DFT results

* WMoO6 in Pm, sheet, 1 layer: PBE0@PBE (remark: doubtful) VBM depth below vacuum 10.3 eV
* VWSi$_4$(0 1 0) surface in Cmmm, No. 65, 11.7 Å thick film: PBEsol γ$_{surf}$ 2.6 J/m2
* Cd2Hg2SeTe3 in P3m1: PBEsol computed E$_{LUMO}$ − E$_{HOMO}$ 0.000 eV
* TiGeSi(0 1 0) surface in Fdd2, No. 43, 10.8 Å thick film: r²SCAN γ$_{surf}$ 1.8 J/m2
* InGa2Al3P6 in Cm: r²SCAN computed band gap 1.8 eV
* Si$_3$C$_2$Sn(11-20) surface in P3m1, No. 156, 7.0 Å thick film: r²SCAN work function φ 4.4 eV
* Al$_2$AsSb(11-20) surface in R3m, No. 160, 4.2 Å thick film: HSE06@PBE VBM depth below vacuum 5.7 eV
* marcasite-type osmium diphosphide(0 1 0) surface, 14.7 Å thick film: PBEsol VBM depth below vacuum 5.4 eV
* Mg$_4$SiGe$_3$N$_8$ in P1, No. 1: LDA (remark: doubtful) hole effective mass (harmonic mean over directions) 1.753 mₑ
* Sn4SSe2Te in Pmmm: LDA formation energy -0.4 eV per atom
* CrCo$_3$Si$_4$ in R3, No. 146, neutral silicon monovacancy (next to 6 Co, 1 Cr and 6 Si), 32-atom supercell: PBEsol N(E) within ~0.4 eV of E$_F$ 0.852 states/eV per atom, spin polarization around the Fermi energy -6.09 %, max. atomic spin moment m$_s$ 1.251 μ_B
* TaCo$_3$ in R-3m, No. 166: PBEsol N(E) within ~0.4 eV of E$_F$ 1.080 states/eV per atom
* PtCu$_2$(1 0 0) surface in I4/mmm, No. 139, 4.1 Å thick film: rev-vdW-DF2 computed band gap 0.0 eV
* strontium bromide in Pnma, No. 62, neutral interstitial strontium, in the bromine-rich limit, using a cell of 24 atoms: RPBE (remark: doubtful: it includes the strain energy of another functional's geometry) formation enthalpy 9.4 eV
* ScBAs$_2$ in Cm, No. 8, tin replacing scandium (12-fold site), 1 in every 9 substituted: r²SCAN N(E) within ~0.4 eV of E$_F$ 0.242 states/eV per atom
* InGaN$_2$ in P3m1, No. 156, neutral gallium monovacancy (site 1 of 3), 36-atom supercell: PBE (remark: doubtful: the moment doesn't fit the electron count, so bands are partly filled on this k-mesh) computed E$_{LUMO}$ − E$_{HOMO}$ 0.000 eV
* MgPb(10-10) surface in R-3m, No. 166, 9.3 Å thick film: WC (remark: doubtful) density of states at the Fermi level 0.371 states/eV per atom
* rutile magnesium fluoride(1 0 1) surface in P4$_2$/mnm, No. 136, 10.3 Å thick film: PBEsol computed band gap 6.2 eV [measured: bulk MgF2 (P42/mnm): band gap = 12.4 eV (reflectance)]
* marcasite-type FeSe2 in Pnnm, Mn substituting for Fe, 1 in 8: PBE (remark: doubtful: it includes the strain energy of another functional's geometry) ΔE$_{sub}$ -0.1 eV
* delta-TiCu, neutral titanium-on-copper antisite defect, 32-atom supercell: r²SCAN N(E) within ~0.4 eV of E$_F$ 1.168 states/eV per atom
* MnFePtNi(11-20) surface in R3m, No. 160, 8.0 Å thick film: PBEsol (remark: not the ground state) N(E) within ~0.2 eV of E$_F$ 1.113 states/eV per atom, spin polarization around the Fermi energy -6.28 %, max. atomic spin moment m$_s$ 3.861 μ_B
* tetragonal calcium tungstate(0 0 1) surface, 8.6 Å thick film: HSE06@PBE computed lowest direct bandgap 5.812 eV
* LaFeO3 in R-3c: r²SCAN net magnetization 0.8 μB per atom [measured: LaFeO3 (orthorhombic perovskite, Pnma): saturation moment per atom = 0.0088 μB (single crystal, in a saturating field, weak ferromagnetic moment of canted antiferromagnet, bulk)]
* cadmium telluride, (10-10) thin film, thickness ~12 Å, S replacing the outermost Te atoms: HSE06@PBE conduction band minimum below the vacuum level 4.2 eV